Calculated properties

At the rMS-RPBEl level, tetragonal Hf4PtCo (P4/mmm, No. 123) shows a near-Fermi-level density of states (DOS, window half-width ≈ 0.2 eV) of 0.671 states/eV per atom, a DOS spin polarization near EF of -6.47 % and a largest local spin magnetic moment μ_spin of 1.269 Bohr magnetons. According to OFR2, WC-type MoN (P-6m2) has a mean atomic volume of 10 Å^3/atom. Measurements on MoN (P63mc) find a volume of 10.01 Å³/atom (diffraction). According to r²SCAN, NaGaS2 (I-42d) has a heat of formation of -1.2 eV/atom. According to PET-OMAD-S (machine-learned potential), tetragonal LaIn2Al (P4/mmm, No. 123) has a mean atomic volume of 24 Å^3/atom. At the r²SCAN level, PtCu3 (Pm-3m) shows a dimensionless electron–phonon coupling λel-ph of 0.128 and a mean free path of electrons at 300 K of 30.21 nm. According to rVV10, trigonal ordered TiSSe0.5Te0.5 (P3m1, No. 156) has a heat of formation of -1.1 eV/atom. According to PET-OMat-S (machine-learned potential), beta-molybdenum diboride (R-3m, No. 166) (remark: without LO-TO splitting) has a highest Γ-point phonon frequency of 901 cm-1. At the r2SCAN+rVV10 level, tetragonal Ga4NP2As (I-42m, No. 121) shows a computed minimum direct band gap of 1.112 eV.